Simulation summary

## FePt3Ni2 in Pmmm
EAM (force field) results
remark: without LO-TO splitting
highest zone-center phonon frequency: 242 cm-1

## tetragonal BaTiO3 in P4mm, +1.6% biaxial strain in the (100) plane
r²SCAN+D3(BJ) results
remark: without LO-TO splitting
highest zone-center phonon frequency: 563 cm-1
experiment: unstrained BaTiO3 (P4mm): highest zone-centre phonon = 515 cm⁻¹ (single crystal, Raman)

## SrLiMnAs2 in I-4m2
PET-OMat-S (machine-learned potential) results
remark: without LO-TO splitting
highest zone-center phonon frequency: 403 cm-1

## Ti2NbCN2 in P-3m1
MACE-MPA-0 (machine-learned potential) results
remark: without LO-TO splitting
highest zone-center phonon frequency: 632 cm-1

## Au2CuSn in P4mm
PET-MAD-S 1.6 (machine-learned potential) results
remark: without LO-TO splitting
highest zone-center phonon frequency: 184 cm-1

## Fe3PtNi4 in R-3m
MACE-MPA-0 (machine-learned potential) results
remark: without LO-TO splitting
highest zone-center phonon frequency: 268 cm-1

## Sc3V3N8 in P-6
PET-OMAD-S (machine-learned potential) results
remark: without LO-TO splitting
highest zone-center phonon frequency: 951 cm-1

## Li2NiH4 in I4/mmm
MACE-MPA-0+D3(BJ) (machine-learned potential) results
remark: without LO-TO splitting
highest zone-center phonon frequency: 1908 cm-1

## NaZnP in P4/nmm
PET-OMAD-S (machine-learned potential) results
remark: without LO-TO splitting
highest zone-center phonon frequency: 296 cm-1

## ZnGeN2 in R3m
DFT (PBEsol) results
remark: without LO-TO splitting
highest zone-center phonon frequency: 767 cm-1
experiment: ZnGeN2 (Pna21): highest zone-centre phonon = 785.9 cm⁻¹ (single crystal, polarized micro-Raman)

## LuAgSb4O12 in P-1
PET-MAD-S 1.6 (machine-learned potential) results
remark: without LO-TO splitting
highest zone-center phonon frequency: 794 cm-1

## PtNiSi2 in Pmc2_1, under 5 GPa pressure
r2SCAN meta-GGA results
remark: without LO-TO splitting
highest zone-center phonon frequency: 423 cm-1

## ordered Sc0.5In0.5N in Pmn2_1, uniaxial strain ε = +2.4% along [001]
r²SCAN+D3(BJ) results
remark: without LO-TO splitting
highest zone-center phonon frequency: 633 cm-1

## Si2HfMo2N5 in R3m
PET-OMat-S (machine-learned potential) results
remark: without LO-TO splitting
highest zone-center phonon frequency: 737 cm-1

## 1T-HfS2, under biaxial strain of -1% in the (0001) plane
PBE+D3(BJ) results
remark: without LO-TO splitting
highest zone-center phonon frequency: 339 cm-1
experiment: unstrained HfS2 (1T, P-3m1): highest zone-centre phonon = 337.4 cm⁻¹ (single crystal, 300 K, Raman scattering)

## ZrN in P6_3/mmc, +1.6% biaxial strain parallel to (0001), zero out-of-plane strain
r2SCAN meta-GGA results
remark: without LO-TO splitting
highest zone-center phonon frequency: 609 cm-1

## HfTa2W2Cr in C2/m
DFT (PBEsol) results
remark: without LO-TO splitting
highest zone-center phonon frequency: 354 cm-1

## Ge5Si3 in P3m1, -0.8% uniaxial strain along [11-20]
DFT (PBEsol) results
remark: without LO-TO splitting
highest zone-center phonon frequency: 475 cm-1

## LaAuAl in P6_3/mmc
SevenNet-l3i5 (machine-learned potential) results
remark: without LO-TO splitting
highest zone-center phonon frequency: 227 cm-1

## RbGaCuAs2 in P-4m2
PET-MAD-S 1.6 (machine-learned potential) results
remark: without LO-TO splitting
highest zone-center phonon frequency: 240 cm-1

## Ga2AlPAs2 in P3m1
MACE-MPA-0 (machine-learned potential) results
remark: without LO-TO splitting
highest zone-center phonon frequency: 404 cm-1

## FeAsI in Pmn2_1
PBEsol+U results
remark: without LO-TO splitting
highest zone-center phonon frequency: 293 cm-1

## AlTiO3 in P3m1
PBE+D3(BJ) results
remark: without LO-TO splitting
highest zone-center phonon frequency: 766 cm-1

## NaAgB2Te4 in I422
PET-OMat-S (machine-learned potential) results
remark: without LO-TO splitting
highest zone-center phonon frequency: 608 cm-1

## PbSi3C2Ge2 in Pm
PET-OMat-S (machine-learned potential) results
remark: without LO-TO splitting
highest zone-center phonon frequency: 851 cm-1

## HfNbO4 in P21/c
SevenNet-0 (machine-learned potential) results
remark: without LO-TO splitting
highest zone-center phonon frequency: 611 cm-1

## In2AsP in P-4m2, +1% uniaxial strain along [001]
GFN1-xTB (tight binding) results
remark: without LO-TO splitting
highest zone-center phonon frequency: 325 cm-1

## B1 CdO, under 3 GPa pressure
DFT (PBEsol) results
remark: without LO-TO splitting
highest zone-center phonon frequency: 272 cm-1
experiment: CdO (rocksalt, Fm-3m) at ambient pressure: highest zone-centre phonon = 262 cm⁻¹ (infrared measurements)

## InLiTe in Pnma
PET-OMat-S (machine-learned potential) results
remark: without LO-TO splitting
highest zone-center phonon frequency: 277 cm-1

## ordered Mg0.5Cd0.5S in I-42d
DFT (PBEsol) results
remark: without LO-TO splitting
highest zone-center phonon frequency: 349 cm-1

## MgGeN2 in P3m1, +0.5% biaxial strain in the (0001) plane
PET-MAD-S 1.6 (machine-learned potential) results
remark: without LO-TO splitting
highest zone-center phonon frequency: 845 cm-1

## Pd3In2CuSn2 in Pmm2
MACE-MPA-0 (machine-learned potential) results
remark: doubtful: it relaxed to a cell whose proportions differ from the given one's by over 8%; without LO-TO splitting
highest zone-center phonon frequency: 168 cm-1